Simulation summary

compound  symmetry  case  method  remark  mean electron effective mass [electron masses]  experiment
Ti₂PtNiSn₂  R3m  -  PBE  -  1.48  -
SnGeO4  F-43m  -  PBE  -  0.27  -
K₄CdP₂  R3̄m  +1.6% strain along [112̄0], no Poisson relaxation  PBEsol  -  0.26  -
ScB2N3  Amm2  on the lattice of AlB2N3  LDA  -  0.55  -
Ga₂AlP₃  Cm  -  PBEsol  doubtful  0.28  -
Y₂In₃BN₆  Cm  -  r2SCAN  -  0.24  -
Ag₂Cu₂TeO₆  C2/m  -  PBEsol  doubtful  4.79  -
rubidium chloride  Pm3̄m  -0.5% biaxial strain parallel to (110)  GLLB-SC  -  0.41  unstrained RbCl (phase not stated): electron mass 1.03 m_e (polaron mass, at 5 K or lower, cyclotron resonance)
WMo₃S₃Te₅  Pm  under 2 GPa  vdW-DF  -  0.78  -
YNbO4  P-4m2  -  LDA  doubtful  0.57  -
BaSr₂Hf₃O₉  P3̄m1  in the unit cell of BaSr₂Ti₃O₉  PBE  -  0.43  -
BaSrZr₂O₆  P4/mmm  -  r2SCAN  -  0.52  -
Zn₅Se₂Te₃  I4̄m2  -  PBEsol  -  0.08  -
GaAl₂AsSb₂  Pm  -  PW91  -  0.04  -
alpha-gallium oxide  -  -3% biaxial strain parallel to (0001)  PBEsol  -  0.25  Ga2O3 (alpha (corundum, rhombohedral), R-3c): electron mass 0.316 m_e (film, along c, infrared ellipsometry)
BaSrTiSnO₆  P4mm  -  PBEsol  doubtful  0.65  -